tellurium (R-3) / LDA (remark: doubtful: it relaxed to a cell whose proportions differ from the given one's by over 8%; without LO-TO splitting) / highest phonon wavenumber at q = 0 (without LO–TO splitting): 124 cm⁻¹; vs measured: Te (crystalline tellurium, P3121): highest zone-centre phonon 142 cm⁻¹ (Raman scattering)
sodium bismuth tetrafluoride (I41/amd) / PBEsol / direction-averaged optical dielectric constant: 2.841 / directionally averaged long-wavelength refractive index: 1.686 / birefringence (ne − no): 0.082
Cs2TeICl5 (I4mm) / PBEsol / cell volume per atom: 34.1 Å³ per atom
TaNb2Mo5 (I4/mmm), (001) in-plane biaxial strain of -0.5% / PBEsol (remark: without LO-TO splitting) / highest phonon wavenumber at q = 0 (without LO–TO splitting): 262 cm⁻¹
ScAlRu2 (Fm-3m) / PBEsol+DMFT / calculated Eg: 0.00 eV
A15 Cr3Pt (Pm-3n) / LDA / calculated Eg: 0.00 eV
Sn3Si6C (Imm2), (001) in-plane biaxial strain of +2% / PET-OMat-S (machine-learned potential) / ΔE vs. the undeformed cell: 6.524 meV atom⁻¹ / avg. in-plane stress (+ = tension): 2.325 GPa
Ru5Cu (P-62m) / HSE06 / lowest optical phonon frequency at Γ (imaginary shown as negative): 151.5 cm⁻¹
Na4Br2IClF4 (Amm2) / HSE06 / electron band mass: 2.69 m_0
Cs2NaAlBr3F3 (Fmm2) / PBEsol / hole eff. mass (directional harmonic avg.): 1.007 m_0 / Γ-point frequency of the computational cell's topmost phonon branch: 733.3 cm⁻¹
PtCoO2 (R-3m), (10-10) in-plane biaxial strain of +3% / HSE06 (remark: without LO-TO splitting) / highest phonon wavenumber at q = 0 (without LO–TO splitting): 703 cm⁻¹; vs measured: unstrained PtCoO2 (delafossite, R-3m): highest zone-centre phonon 728 cm⁻¹ (A1g, highest of Raman-active modes only, Raman scattering)
alpha-ditantalum carbide, [11-20]–[1-100] shear strain: +2.4% / WC (remark: doubtful) / mean Fermi speed: 4.010 10⁵ m/s
InAlPAs (Pmc21) / PET-OMat-S (machine-learned potential) / cell volume per atom: 24.8 Å³ per atom
Be2ZnCdSe4 (Pc) / SevenNet-0 (machine-learned potential) / cell volume per atom: 21.6 Å³ per atom
Be3HgZn2Te6 (P3m1) / PBEsol / lowest optical phonon frequency at Γ (imaginary shown as negative): 21.61 cm⁻¹
La3CuGe3 (Imm2), (001) in-plane biaxial strain of -1% / r²SCAN+SOC / electronic density of states near the Fermi level (within about 0.2 eV): 0.766 states/eV per atom
Ta4GeSi (I422) / r²SCAN+rVV10 / enthalpy of formation: -0.47 eV atom⁻¹
SrCdZn2Si2 (P-3m1) / r²SCAN / cell volume per atom: 20.6 Å³ per atom
SiGe9 (I-4m2), -0.8% strain applied along the [110] axis / r²SCAN / cell volume per atom: 22.4 Å³ per atom
RuPt (P4/mmm), [100]–[001] shear strain: +4.5% / GAM / lowest optical phonon frequency at Γ (imaginary shown as negative): 157.8 cm⁻¹
Y5Te (P4/mmm) / PBEsol / ρ × λ parallel to the c axis: 17.07 10⁻¹⁶ Ω m² / Voigt-Reuss-Hill Poisson ratio ν_VRH: 0.272 / polycrystalline P-wave velocity: 3.895 km s⁻¹ / vt (polycrystal): 2.180 km s⁻¹ / Debye temperature ΘD from the average sound velocity: 234.1 K
SnSi4C5 (Imm2) / PBEsol (remark: without LO-TO splitting) / highest phonon wavenumber at q = 0 (without LO–TO splitting): 863 cm⁻¹
CsScGeBr6 (P312), at 4 GPa / DSH / calculated lowest direct bandgap: 4.376 eV
α-VIr (Cmmm), -1% uniaxial strain along [100] / PBEsol / lowest optical phonon frequency at Γ (imaginary shown as negative): 122.1 cm⁻¹
Ca2GeSe4 (Ama2), on the lattice of Sr2GeSe4 / optB88-vdW / calculated Eg: 1.69 eV
BaMgPF (P4/nmm) / WC / calculated Eg: 1.69 eV
alpha-zirconium (P63/mmc) / PBEsol / cell volume per atom: 22.5 Å³ per atom; vs measured: volume 23.28 Å³/atom (diffraction)
La4AsPI4 (C2/m), on the lattice of La4AsPBr4 / r²SCAN+D3(BJ) / lowest optical phonon frequency at Γ (imaginary shown as negative): 57.59 cm⁻¹
ZnSb2S (R3m) / rVV10 / GH: 15.40 GPa / modulus of elasticity (Hill average): 39.91 GPa / single-crystal elastic constant C11: 84.24 GPa / single-crystal elastic constant C12: 27.86 GPa / single-crystal elastic constant C13: 17.72 GPa
SnPbSi2O8 (P2/m) / LDA (remark: doubtful: it includes the strain energy of another functional's geometry) / enthalpy of formation: -2.13 eV atom⁻¹
MgTiCu4 (F-43m) / SevenNet-l3i5 (machine-learned potential) / enthalpy of formation: -0.09 eV atom⁻¹
Ba3SrN4Br2 (P1) / PET-OMat-S (machine-learned potential) / lowest optical phonon frequency at Γ (imaginary shown as negative): 59.02 cm⁻¹